Computed values

1. ordered W0.75Mo0.25Ta2 (Immm, orthorhombic): GGA-PBEsol bulk elastic modulus 239 GPa
2. Ga2Te5 (Cmc21, orthorhombic): rVV10 bulk elastic modulus 22 GPa
3. ordered Cu5Sn0.5Ge0.5 (C2/m, monoclinic): GGA-PBEsol bulk elastic modulus 148 GPa
4. Nb2BAs (P63/mmc, hexagonal): HISS bulk elastic modulus 221 GPa
5. LaVO4 (Pban, orthorhombic): GGA-PBEsol bulk elastic modulus 132 GPa; vs measured: LaVO4 (P21/c): bulk modulus = 106 GPa (equation of state)
6. Ta3Te4 (P63/m, hexagonal): GGA-PBEsol bulk elastic modulus 72 GPa
7. rhombohedral BaTiO3: GGA-PBEsol bulk elastic modulus 124 GPa; vs measured: bulk modulus = 124 GPa (rhombohedral perovskite, 175 K, high-pressure neutron powder diffraction)
8. In2Se5 (I4/m, tetragonal): PET-OMAD-S (machine-learned potential) bulk elastic modulus 22 GPa